Within MACE-MPA-0 (machine-learned potential), AuPd (I41/amd) is found to have a V/N of 17 Å³/atom. Within LDA, strontium lead telluride (Sr3PbTe4) (#123) is found to have a V/N of 34 Å³/atom. Within SevenNet-l3i5 (machine-learned potential), scandium hafnium aluminum carbide (Sc3HfAl2C2) (#156) is found to have a V/N of 17 Å³/atom. In2PbBr2I2 (#12) was studied in SevenNet-l3i5 (machine-learned potential), where its V/N equals 42 Å³/atom. Within GGA-PBEsol, barium magnesium oxide (BaMg2O3) (#71) (at 8 GPa) is found to have a V/N of 12 Å³/atom. Within rVV10, vanadium gold tin carbide (V4AuSnC2) (#187) is found to have a V/N of 13 Å³/atom. Within WC, intermetallic LaAl3 (#221) is found to have a V/N of 21 Å³/atom. Sn2Si3Ge3 (Cm) was studied in LDA, where its V/N equals 23 Å³/atom. KCu4S3 (P4/mmm) was studied in PET-OMAD-S (machine-learned potential), where its V/N equals 17 Å³/atom. Within r²SCAN, intermetallic CsAu (#225) is found to have a V/N of 48 Å³/atom. When CsAu (Pm-3m) is measured, the volume is 38.71 Å³/atom (diffraction). V2GaC (R3m) was studied in PET-OMat-S (machine-learned potential), where its V/N equals 12 Å³/atom. Within HISS+SOC, TiRh3 (Pm-3m) is found to have a V/N of 14 Å³/atom. Experiment gives it a volume of 13.96 Å³/atom (diffraction).